Calculated properties

MgCdZnSe₃ (Cm), neutral zinc vacancy, supercell size: 36 atoms | SOGGA11-X | computed widest gap near the Fermi level: 2.231 eV | net spin moment of the cell: 2 μB | largest spin moment on one atom: 0.367 μB
SiSn (P3m1) | DD-r2SCANH | computed widest gap near the Fermi level: 0.803 eV | computed gap between filled and empty levels: 0.803 eV
BaGaAlS₄ (P4/nbm), neutral gallium self-interstitial, supercell size: 28 atoms | DD-RSH-CAM | computed widest gap near the Fermi level: 2.816 eV | computed gap between filled and empty levels: 1.119 eV | net spin moment of the cell: 1 μB | largest spin moment on one atom: 0.434 μB
CsB₂TaO₆ (Pmn2₁), rhenium substituting for tantalum, 1 of 4 replaced | PBEsol0 (remark: doubtful: the run may have ended in a false, metastable or unconverged electronic or spin state) | computed widest gap near the Fermi level: 1.793 eV | computed gap between filled and empty levels: 0.000 eV
W2CrS4Se2 (P3m1) | DD-r2SCANH | computed widest gap near the Fermi level: 1.013 eV | computed gap between filled and empty levels: 1.013 eV
HgZn2SSe2 (P3m1), Ga substituting for Hg, 1 in 4 | HSE06 | computed widest gap near the Fermi level: 1.162 eV | computed gap between filled and empty levels: 0.000 eV
zinc-blende HgSe, phosphorus substituting for mercury, 1 of 16 replaced | PBEsol | computed widest gap near the Fermi level: 0.294 eV | computed gap between filled and empty levels: 0.000 eV; vs experiment: undoped HgSe (F-43m): band gap 0.0 eV (zero-gap material)
RbCrO₃Cl (P2₁/c), neutral oxygen self-interstitial, supercell size: 24 atoms | HSE06 | computed widest gap near the Fermi level: 3.838 eV | computed gap between filled and empty levels: 3.838 eV
ScAgSe2 (R3m), S substituting for Se (6-fold site), 1 in 14 | DD-RSH-CAM | computed widest gap near the Fermi level: 2.079 eV | computed gap between filled and empty levels: 2.079 eV
Mg₅ZnN₄ (Pmmn), silicon substituting for nitrogen (6-fold site), 1 of 16 replaced | DD-RSH-CAM | computed widest gap near the Fermi level: 1.450 eV | computed gap between filled and empty levels: 1.450 eV | net spin moment of the cell: 1 μB | largest spin moment on one atom: 0.221 μB
HgZn3S4 (P-43m) | HSE06 | computed widest gap near the Fermi level: 2.369 eV | computed gap between filled and empty levels: 2.369 eV
Cd₃ZnSSe₃ (P3m1) | PBEsol | computed widest gap near the Fermi level: 0.515 eV | computed gap between filled and empty levels: 0.515 eV
La₂NiGaO₆ (C2/m), neutral gallium vacancy, supercell size: 40 atoms | PBEsol (remark: doubtful: the moment doesn't fit the electron count, so bands are partly filled on this k-mesh) | computed widest gap near the Fermi level: 0.386 eV | computed gap between filled and empty levels: 0.000 eV
SnPt₂S₂Se₄ (Cm), neutral selenium vacancy (site 2 of 4), supercell size: 36 atoms | HSEsol | computed widest gap near the Fermi level: 0.525 eV | computed gap between filled and empty levels: 0.525 eV
CaAl₂S₂Se₂ (Cccm), neutral sulfur vacancy, supercell size: 56 atoms | r2SCAN+rVV10 | computed widest gap near the Fermi level: 2.642 eV | computed gap between filled and empty levels: 2.642 eV
LaNbO₄ (P2₁), neutral lanthanum vacancy, supercell size: 24 atoms | SCAN+rVV10 (remark: doubtful) | computed widest gap near the Fermi level: 1.851 eV; vs experiment: undoped LaNbO4 (monoclinic fergusonite, C2/c): band gap 4.35 eV (powder, UV-vis diffuse reflectance)